Benchmark for C12H16AuS8 (P1)

### Volume
| source | value | notes |
|---|---|---|
| r²SCAN+rVV10 | 11.78 Å³/atom | calculated |
| expt. | 12.58 Å³/atom | 293 K, diffraction |